Simulation summary

Calculations on Hf2CoIrSb2 in Pm with r2SCAN shifted to the HSE06 gap yield a refractive index at long wavelengths of 3.84, an electronic permittivity of 14.7, a refractive index at 589 nm of 4.81, a birefringence at long wavelengths of 0.017, a birefringence at 589 nm of 0.019 and an onset of direct absorption at 1 per μm of 2.02 eV.
Calculations on monoclinic barium iron sulfide (BaFe2S3) in Pm with r2SCAN shifted to the HSE06 gap yield a refractive index at long wavelengths of 2.64, an electronic permittivity of 6.97, a refractive index at 589 nm of 3.47, a birefringence at long wavelengths of 0.400, a birefringence at 589 nm of 1.066 and an onset of direct absorption at 1 per μm of 2.15 eV.
Calculations on CsNpSe2F in P21/m with r2SCAN+rVV10 shifted to the HSE06 gap yield a refractive index at long wavelengths of 2.13, an electronic permittivity of 4.52, a refractive index at 589 nm of 2.30, a birefringence at long wavelengths of 0.359, a birefringence at 589 nm of 0.523 and an onset of direct absorption at 1 per μm of 2.47 eV.
Calculations on orthorhombic CaSb3F15 in P212121 with r2SCAN shifted to the HSE06 gap yield a refractive index at long wavelengths of 1.45, an electronic permittivity of 2.11, a refractive index at 589 nm of 1.46, a birefringence at long wavelengths of 0.010, a birefringence at 589 nm of 0.012 and a Abbe number of 57.
Calculations on tetragonal K2AlHF4 in P4/mmm with r2SCAN shifted to the HSE06 gap yield a refractive index at long wavelengths of 1.40, an electronic permittivity of 1.95, a refractive index at 589 nm of 1.41, a birefringence at long wavelengths of 0.035, a birefringence at 589 nm of 0.037 and a Abbe number of 84.
With r2SCAN+rVV10 shifted to the HSE06 gap, we obtain for monoclinic rubidium potassium oxide (Rb5KO3) in P2/m a refractive index at long wavelengths of 1.78, an electronic permittivity of 3.16, a refractive index at 589 nm of 1.85, a birefringence at long wavelengths of 0.002, a birefringence at 589 nm of 0.003 and a Abbe number of 14.
With r2SCAN+rVV10 shifted to the HSE06 gap, we obtain for triclinic C27H41NO8S in P1 a refractive index at long wavelengths of 1.65, an electronic permittivity of 2.72, a refractive index at 589 nm of 1.68, a birefringence at long wavelengths of 0.156, a birefringence at 589 nm of 0.186 and a Abbe number of 31.
With r2SCAN+rVV10 shifted to the HSE06 gap, we obtain for monoclinic Dy(NO3)3 in P21/c a refractive index at long wavelengths of 1.70, an electronic permittivity of 2.88, a refractive index at 589 nm of 1.72, a birefringence at long wavelengths of 0.125, a birefringence at 589 nm of 0.133 and a Abbe number of 39.
Calculations on trigonal strontium aluminum carbide (SrAl2C2) in P-3m1 with r2SCAN shifted to the HSE06 gap yield a refractive index at long wavelengths of 2.82, an electronic permittivity of 7.98, a refractive index at 589 nm of 3.52, a birefringence at long wavelengths of 0.192, a birefringence at 589 nm of 0.378 and an onset of direct absorption at 1 per μm of 2.14 eV.
Calculations on monoclinic zinc gallium bromide (ZnGa2Br8) in C2/m with r2SCAN+rVV10 shifted to the HSE06 gap yield a refractive index at long wavelengths of 1.91, an electronic permittivity of 3.65, a refractive index at 589 nm of 1.96, a birefringence at long wavelengths of 0.082, a birefringence at 589 nm of 0.091 and a Abbe number of 26.
Calculations on Ba2CuIrO6 in I4/m with r2SCAN shifted to the HSE06 gap yield a refractive index at long wavelengths of 2.76, an electronic permittivity of 7.64, a refractive index at 589 nm of 3.83, a birefringence at long wavelengths of 0.466, a birefringence at 589 nm of 1.473 and an onset of direct absorption at 1 per μm of 2.00 eV.
With r2SCAN+rVV10 shifted to the HSE06 gap, we obtain for trigonal CsGeSbBr6 in P312 a refractive index at long wavelengths of 2.07, an electronic permittivity of 4.28, a refractive index at 589 nm of 2.19, a birefringence at long wavelengths of 0.027, a birefringence at 589 nm of 0.042 and a Abbe number of 11.
With r2SCAN+U+rVV10 shifted to the HSE06 gap, we obtain for triclinic C7H10CoN2O11 in P-1 a refractive index at long wavelengths of 1.87, an electronic permittivity of 3.49, a refractive index at 589 nm of 2.04, a birefringence at long wavelengths of 0.584, a birefringence at 589 nm of 0.883 and an onset of direct absorption at 1 per μm of 2.48 eV.
Calculations on FrAuPuSe3 in Cmcm with r2SCAN+rVV10 shifted to the HSE06 gap yield a refractive index at long wavelengths of 3.02, an electronic permittivity of 9.10, a refractive index at 589 nm of 2.11, a birefringence at long wavelengths of 0.931, a birefringence at 589 nm of 1.265 and an onset of direct absorption at 1 per μm of 0.95 eV.
With r2SCAN shifted to the HSE06 gap, we obtain for AlPO4 in I-4 a refractive index at long wavelengths of 1.44, an electronic permittivity of 2.08, a refractive index at 589 nm of 1.45, a birefringence at long wavelengths of 0.005, a birefringence at 589 nm of 0.005 and a Abbe number of 89. In the lab, AlPO4 (P3221) shows an electronic permittivity of 2.35 (along c, optical value quoted from Weber's handbook). In the lab, AlPO4 (berlinite) shows a refractive index of 1.529 (at 589 nm, single tabulated index).
With r2SCAN+rVV10 shifted to the HSE06 gap, we obtain for trigonal potassium barium lanthanum bromide (KBaLaBr6) in P-31c a refractive index at long wavelengths of 1.70, an electronic permittivity of 2.89, a refractive index at 589 nm of 1.73, a birefringence at long wavelengths of 0.020, a birefringence at 589 nm of 0.021 and a Abbe number of 35.
With r2SCAN+rVV10 shifted to the HSE06 gap, we obtain for triclinic C7H3Br2NO in P-1 a refractive index at long wavelengths of 1.89, an electronic permittivity of 3.57, a refractive index at 589 nm of 1.95, a birefringence at long wavelengths of 0.521, a birefringence at 589 nm of 0.593 and a Abbe number of 19.
Calculations on Cs2Sr2BiP in P4mm with r2SCAN+rVV10 shifted to the HSE06 gap yield a refractive index at long wavelengths of 2.49, an electronic permittivity of 6.22, a refractive index at 589 nm of 3.09, a birefringence at long wavelengths of 0.040, a birefringence at 589 nm of 0.133 and an onset of direct absorption at 1 per μm of 1.95 eV.
With r2SCAN+rVV10 shifted to the HSE06 gap, we obtain for rhombohedral potassium thallium calcium bromide (K3Tl3CaBr8) in R-3m a refractive index at long wavelengths of 1.82, an electronic permittivity of 3.30, a refractive index at 589 nm of 1.87, a birefringence at long wavelengths of 0.034, a birefringence at 589 nm of 0.040 and a Abbe number of 23.
Calculations on CsLaCoCl6 in C2 with r2SCAN+U+rVV10 shifted to the HSE06 gap yield a refractive index at long wavelengths of 1.66, an electronic permittivity of 2.74, a refractive index at 589 nm of 1.68, a birefringence at long wavelengths of 0.024, a birefringence at 589 nm of 0.027 and a Abbe number of 39.
Calculations on triclinic Cu3Co3Te2O16 in P1 with r2SCAN+U shifted to the HSE06 gap yield a refractive index at long wavelengths of 2.91, an electronic permittivity of 8.47, a refractive index at 589 nm of 3.03, a birefringence at long wavelengths of 0.549, a birefringence at 589 nm of 1.275 and an onset of direct absorption at 1 per μm of 1.57 eV.
Calculations on monoclinic calcium rhodium tantalum oxide (Ca2RhTaO6) in P21/c with r2SCAN shifted to the HSE06 gap yield a refractive index at long wavelengths of 2.24, an electronic permittivity of 5.01, a refractive index at 589 nm of 2.32, a birefringence at long wavelengths of 0.031, a birefringence at 589 nm of 0.041 and a Abbe number of 18.
With r2SCAN shifted to the HSE06 gap, we obtain for monoclinic gadolinium zinc oxide (Gd2ZnO4) in C2/m a refractive index at long wavelengths of 1.95, an electronic permittivity of 3.79, a refractive index at 589 nm of 1.98, a birefringence at long wavelengths of 0.031, a birefringence at 589 nm of 0.033 and a Abbe number of 39.
Calculations on monoclinic cesium samarium terbium telluride (Cs3SmTb2Te6) in C2/m with r2SCAN+rVV10 shifted to the HSE06 gap yield a refractive index at long wavelengths of 2.48, an electronic permittivity of 6.14, a refractive index at 589 nm of 2.78, a birefringence at long wavelengths of 0.119, a birefringence at 589 nm of 0.227 and an onset of direct absorption at 1 per μm of 2.73 eV.
With r2SCAN+rVV10 shifted to the HSE06 gap, we obtain for monoclinic C10H4Br2N4S4 in P21/c a refractive index at long wavelengths of 2.12, an electronic permittivity of 4.51, a refractive index at 589 nm of 2.43, a birefringence at long wavelengths of 0.325, a birefringence at 589 nm of 0.496 and an onset of direct absorption at 1 per μm of 1.98 eV.
Calculations on monoclinic cesium gallium telluride (CsGaTe2) in C2/c with r2SCAN+rVV10 shifted to the HSE06 gap yield a refractive index at long wavelengths of 2.42, an electronic permittivity of 5.86, a refractive index at 589 nm of 2.67, a birefringence at long wavelengths of 0.062, a birefringence at 589 nm of 0.142 and an onset of direct absorption at 1 per μm of 2.47 eV.
Calculations on CsRb3Bi2O5 in Cm with r2SCAN shifted to the HSE06 gap yield a refractive index at long wavelengths of 1.82, an electronic permittivity of 3.31, a refractive index at 589 nm of 1.88, a birefringence at long wavelengths of 0.073, a birefringence at 589 nm of 0.084 and a Abbe number of 20.
Calculations on triclinic C10H10BrNO3S in P-1 with r2SCAN+rVV10 shifted to the HSE06 gap yield a refractive index at long wavelengths of 1.78, an electronic permittivity of 3.17, a refractive index at 589 nm of 1.84, a birefringence at long wavelengths of 0.336, a birefringence at 589 nm of 0.386 and a Abbe number of 16.
With r2SCAN shifted to the HSE06 gap with spin–orbit coupling, we obtain for TlCl in Pm-3m a refractive index at long wavelengths of 2.33, an electronic permittivity of 5.41, a refractive index at 589 nm of 2.48, an onset of direct absorption at 1 per μm of 2.55 eV, a theoretical onset above band gap of 0.44 eV and an onset of direct absorption at 10 per μm of 3.80 eV. Measurements on it find a refractive index of 2.193 (single crystal) and an electronic permittivity of 5.1 (square of refractive index).
Calculations on rhombohedral RaSrPo2 in R-3m with r2SCAN+rVV10 shifted to the HSE06 gap yield a refractive index at long wavelengths of 2.51, an electronic permittivity of 6.31, a refractive index at 589 nm of 2.87, a birefringence at long wavelengths of 0.016, a birefringence at 589 nm of 0.047 and an onset of direct absorption at 1 per μm of 2.29 eV.
With r2SCAN shifted to the HSE06 gap, we obtain for orthorhombic barium hafnium fluoride (Ba2HfF8) in Pnma a refractive index at long wavelengths of 1.57, an electronic permittivity of 2.45, a refractive index at 589 nm of 1.57, a birefringence at long wavelengths of 0.014, a birefringence at 589 nm of 0.014 and a Abbe number of 99.
With r2SCAN shifted to the HSE06 gap, we obtain for tetragonal cesium calcium chromium hydride (CsCa2Cr2H11) in I4/mmm a refractive index at long wavelengths of 1.84, an electronic permittivity of 3.37, a refractive index at 589 nm of 1.88, a birefringence at long wavelengths of 0.008, a birefringence at 589 nm of 0.010 and a Abbe number of 27.